Simulation summary

Q: What does HSEsol give for NiAu3 (I4/mmm)?
A: The theoretical band gap is 0.00 eV.

Q: What does r2SCAN meta-GGA give for SrFeN (P4/nmm, No. 129)?
A: The lowest ω_opt(Γ) (< 0 if imaginary) is 79.03 cm-1.

Task: estimate the r2SCAN meta-GGA result for Ba2BiNbO6 (R-3, No. 148).
Answer: unit-cell parameter a 6.095 Å, c lattice constant 14.71 Å, density 7.079 g cm⁻³, ⟨dNN⟩ 2.178 Å, shortest bond length from O to its first coordination sphere 1.998 Å and longest O bond length in the first coordination shell 1.998 Å

Q: What does DFT (PBEsol) give for Ca2AlVO6 (Fm-3m, No. 225)?
A: The theoretical band gap is 1.21 eV.

Task: estimate the r2SCAN meta-GGA result for Ga2B4N3P3 (C222, No. 21).
Answer: longitudinal wave speed cL in a polycrystal 9.306 km s⁻¹, aggregate shear-wave velocity VS 5.569 km s⁻¹ and Debye temperature from elastic constants 838.4 K

Task: estimate the DFT (PBEsol) result for ScPt2Cu (I4/mmm).
Answer: lowest ω_opt(Γ) (< 0 if imaginary) 110.3 cm-1, basal-plane resistivity due to electron-phonon scattering at 300 K 9.548 μΩ cm, 300 K lattice-scattering resistivity along c 6.889 μΩ cm, λe-ph 0.178 and mean free path of electrons at 300 K 16.59 nm

Q: What does HISS give for Ti6O (P-31m, No. 162) (uniaxial strain ∥ [11-20]: +1%)?
A: The theoretical band gap is 0.00 eV.

Task: estimate the DFT (PBEsol) result for Sc4InAlN6 (Amm2, No. 38).
Answer: lowest ω_opt(Γ) (< 0 if imaginary) -85.92 cm-1

Q: What does PET-OMat-S (machine-learned potential) give for LaCoC2 (Amm2, No. 38)?
A: The average volume per atom is 13.7 A^3/atom.

Task: estimate the LDA (VWN)+SOC result for MgMoPt6 (P4/mmm, No. 123).
Answer: density of states within about 0.2 eV of the Fermi energy 0.647 states/eV per atom

Q: What does DFT (PBEsol) give for VHfMoC3 (P-3m1, No. 164)?
A: The average volume per atom is 10.3 A^3/atom.

Q: What does HSE06 hybrid DFT give for LaRu2SiAs (I4mm, No. 107) ((001)-plane biaxial strain: +1%, cell clamped out of plane)?
A: The theoretical band gap is 0.00 eV.

Q: What does DD-RSH-CAM give for CaBi2ZrO6 (R-3, No. 148)?
A: The theoretical direct band gap is 4.707 eV.

Task: estimate the SOGGA result for Li6PO5Br (F-43m, No. 216) (lattice parameters set to Li6PO5Cl values).
Answer: lowest ω_opt(Γ) (< 0 if imaginary) 73.94 cm-1, one-third of the trace of the high-frequency dielectric tensor 2.973, directionally averaged long-wavelength refractive index 1.724 and optical birefringence (extraordinary minus ordinary) 0.000

Q: What does PET-OMAD-S (machine-learned potential) give for Zn4Hf4Bi3Sb (I4mm, No. 107)?
A: The ΔEf is -0.22 eV per atom.

Task: estimate the HSE06 hybrid DFT result for LiZrNO (Pmmn).
Answer: ΔEf -2.25 eV per atom

Task: estimate the DFT (PBEsol) result for Al4P2AsSb (P3m1, No. 156) (lattice parameters set to Ga4P2AsSb values).
Answer: theoretical direct band gap 0.484 eV

Q: What does Stillinger-Weber (force field) give for wurtzite gallium mononitride (P6_3mc, No. 186) (shear strain of +6.75% between the [1-100] and [11-20] directions) (remark: without LO-TO splitting)?
A: The maximum zone-center phonon frequency (no LO-TO splitting) is 867 cm-1.
As measured, unstrained GaN (P63mc) has a highest zone-centre phonon of 692 cm⁻¹ (300 K, inelastic x-ray scattering).

Q: What does r2SCAN meta-GGA give for MgZnSe2 (R-3m, No. 166)?
A: The theoretical direct band gap is 1.183 eV.

Q: What does r2SCAN meta-GGA give for MnCo2Sn (Fm-3m, No. 225) (uniaxial strain ∥ [110]: +1.5%) (remark: without LO-TO splitting)?
A: The maximum zone-center phonon frequency (no LO-TO splitting) is 252 cm-1.

Q: What does PET-OMat-S (machine-learned potential) give for Nb2V3Ni (R-3m, No. 166)?
A: The average volume per atom is 14.7 A^3/atom.

Q: What does r2SCAN meta-GGA give for ScYAuAg (F-43m, No. 216)?
A: The ΔEf is -0.61 eV per atom.

Q: What does DFT (PBEsol) give for Li6PN (P-6m2, No. 187) (1/1 superlattice)?
A: The average volume per atom is 11.5 A^3/atom.

Q: What does DFT (PBEsol) give for Ag2Te2Se (C2/m, No. 12) (shear strain of +3.6% between the [100] and [010] directions)?
A: The lowest ω_opt(Γ) (< 0 if imaginary) is 45.45 cm-1.

Q: What does PBEsol+DMFT give for HfNb4 (C2/m, No. 12)?
A: The largest long-lived d-shell local moment in the paramagnetic state is 0.132 μ_B, the instantaneous d-shell moment (maximum over sites) is 1.746 μ_B and the mass enhancement m*/m is 1.097.

Q: What does HSE06 hybrid DFT give for K2Na2PbO4 (C2/m, No. 12)?
A: The ΔEf is -1.19 eV per atom.

Q: What does SCAN+rVV10 give for LaYInAl (F-43m, No. 216) (lattice parameters set to LaYInZn values)?
A: The density of states within about 0.2 eV of the Fermi energy is 0.423 states/eV per atom and the average Fermi velocity is 5.270 10⁵ m/s.

Task: estimate the DD-r2SCANH result for magnesium metagermanate (MgGeO3) (Cmcm, No. 63) (lattice parameters set to MgSiO3 values).
Answer: theoretical direct band gap 7.867 eV
In experiments on unstrained MgGeO3 (Pbca), the optical gap is 5.68 eV (polycrystal, 295 K, diffuse reflectance).

Q: What does HSE06 hybrid DFT give for Zr6WPt (I4/mmm, No. 139)?
A: The density of states within about 0.2 eV of the Fermi energy is 0.792 states/eV per atom.

Q: What does SG4 give for MoSe3 (P6322)?
A: The average volume per atom is 22.2 A^3/atom.

Task: estimate the r2SCAN meta-GGA result for ScRhPt2 (P4/mmm, No. 123) (uniaxial ε_[100] = +2%, ε⊥ = 0).
Answer: ⟨dNN⟩ 2.801 Å, shortest bond length from Pt to its first coordination sphere 2.801 Å and longest Pt bond length in the first coordination shell 2.829 Å

Q: What does PET-OMat-S (machine-learned potential) give for CdHg2ZnTe4 (P-4m2, No. 115) (+1% equibiaxial strain in (110))?
A: The average volume per atom is 35.1 A^3/atom.